Ba2TcO4 (I4/mmm): calculated and measured properties

Lattice constant a
- calculated, r2SCAN: 3.949 Å
- lab: 4.011 Å (X-ray powder diffraction)

Lattice constant c
- calculated, r2SCAN: 13.63 Å
- lab: 13.4 Å (X-ray powder diffraction)